crystal  space group  case  method  cell volume per atom [Å³ per atom]  measured
In2NP  R3m, no. 160  -  DFT-PBE  21.0  -
EuMoB2  Imma, no. 74  -  PBE+U  16.6  -
NbPb2  P6222, no. 180  -  DFT-PBE  23.7  -
MgNiO2  R-3m  -  DFT-PBE  9.4  -
TiNb2N3  I4/mmm, no. 139  uniaxial [110] strain of -1%  DFT-PBE  10.3  -
face-centered cubic Pd  -  -  PET-MAD-S 1.6 (machine-learned potential)  14.9  volume = 14.75 Å³/atom (diffraction)
SrHfO2  R3m, no. 160  -  MACE-MPA-0 (machine-learned potential)  17.9  -
Li2TaNbO6  R3, no. 146  at p = 8 GPa  DFT-PBE  10.3  -
SiZrTa2O8  P-4m2, no. 115  -  MACE-MPA-0 (machine-learned potential)  10.7  -
Hf3Cu4As2  P-62m  -  DFT (LDA)  14.7  -
TiWAl2  P4/mmm, no. 123  -  DFT-PBE  15.8  -
Ag2PbGeO4  P-3m1  -  DFT (LDA)  14.6  -
CaHfSb2S2  P4mm, no. 99  -  PET-MAD-S 1.6 (machine-learned potential)  23.0  -
NaNiO2  P-1  -  PBE+U  10.4  NaNiO2 (C2/m): volume = 9.98 Å³/atom (diffraction)
brannerite CdV2O6  -  -  DFT-PBEsol  11.8  volume = 12.01 Å³/atom (diffraction)
SnSi7C8  R3m, no. 160  -  PET-OMat-S+D3(BJ) (machine-learned potential)  10.9  -
wurtzite ZnO  P63mc  -  DFT (LDA)  11.4  volume = 11.90 Å³/atom (293 K, diffraction)
Tl3NbSe4  I-43m, no. 217  under biaxial strain of +2% in the (110) plane  DFT-PBE  33.0  -
Ni2AlAs  Pmc21, no. 26  -  DFT-PBEsol  13.0  -
CdZn3Te4  Cm, no. 8  under biaxial strain of -2.25% in the (001) plane  DFT-PBEsol  28.7  -
Cd2AsCl  P3m1, no. 156  under biaxial strain of +2% in the (0001) plane  PET-OMat-S (machine-learned potential)  31.8  -
Bi4AsO4I  C2/m  -  SevenNet-0 (machine-learned potential)  20.6  -
Ta4Co6AgCu  Cm, no. 8  -  DFT-PBEsol  12.9  -
HfPtTe4  P2/m, no. 10  at p = 2 GPa  r2SCAN+D3(BJ)  27.2  -